Simulation summary

ordered AlAs0.8Sb0.2 (I-4, no. 82)
functional: HSE06 hybrid DFT
atomic volume: 24.0 Å³/atom

Co-Ag compound CoAg3 (Pm-3m, no. 221)
functional: AM05
atomic volume: 15.2 Å³/atom

RuPdGe2Si2 (R-3m, no. 166)
functional: DFT (PBEsol)
E_form: -0.21 eV per atom

Hf-Mo compound Hf5Mo4 (P-3m1, no. 164)
functional: r2SCAN meta-GGA
ρ_calc: 12.51 g cm⁻³
average distance from each atom to its closest neighbor: 2.661 Å
a-axis length: 4.796 Å
lattice parameter c: 8.508 Å
mean radius of the first coordination shell around the hafnium site: 3.083 Å

PtFe6Ni7 (P4/mmm), at 6 GPa
functional: DFT (PBEsol)
DOS spin polarization near E_F: -25.77 %
largest single-site spin moment (m_max): 2.553 Bohr magnetons

CuPt-ordered GaP0.5As0.5 (R3m, no. 160), at p = 1.5 GPa
functional: DFT-LDA
atomic volume: 20.6 Å³/atom

Co-Pd-Pt compound Co4PdPt (Cm, no. 8), ferromagnetic
functional: r2SCAN meta-GGA
near-Fermi-level density of states (DOS, window half-width ≈ 0.4 eV): 0.857 states/eV per atom
DOS spin polarization near E_F: -68.97 %
largest single-site spin moment (m_max): 2.096 Bohr magnetons

ordered HgSn0.5Si0.5P2 (I-4, no. 82), same cell size and shape as Hg2GeSiP4
functional: PET-OMAD-S+D3(BJ) (machine-learned potential)
Hill shear modulus: 28.98 GPa
Young's modulus E in the Hill approximation: 79.79 GPa
elastic constant C11: 137.8 GPa
elastic constant C12: 95.34 GPa
elastic constant C13: 96.40 GPa
elastic constant C33: 122.1 GPa

Zr-Cu compound Zr3Cu (Pm-3m, no. 221)
functional: optB88-vdW
near-Fermi-level density of states (DOS, window half-width ≈ 0.2 eV): 1.248 states/eV per atom
mean Fermi velocity ⟨v_F⟩: 2.940 10⁵ m/s

Li2MnZrSe4 (P2/m), spins alternating (001) planes
functional: r2SCAN meta-GGA
net spin moment: 0.00 Bohr magnetons per atom

rock salt yttrium(III) nitride (Fm-3m, no. 225), biaxial ε_∥ = -1.6%, (110) plane
functional: revM06
computed minimum direct band gap: 3.128 eV
energy relative to the unstrained structure: 9.938 meV/atom
mean in-plane stress σ_∥ (positive = tensile): -6.675 GPa
measured: unstrained YN (Fm-3m): smallest direct gap = 1.45 eV (powder, optical absorption edge)

In2CS (P-4m2, no. 115)
functional: DFT (PBEsol)
remark: without LO-TO splitting
highest-frequency Γ mode without LO–TO splitting: 565 cm^-1

rubidium dibromoiodate (R-3m, no. 166)
functional: AFQMC
cohesive energy (E_coh): 2.240 eV per atom

hafnium platinum oxide (HfPtO4) (Cmmm, no. 65)
functional: DFT (PBEsol)
computed E_gap: 0.46 eV

Co3AuSn6 (R-3m)
functional: HSE06 hybrid DFT
near-Fermi-level density of states (DOS, window half-width ≈ 0.2 eV): 0.352 states/eV per atom

Eu-Mn-Al-In compound EuMnAlIn2 (P4/mmm, no. 123)
functional: r2SCAN meta-GGA
computed E_gap: 0.00 eV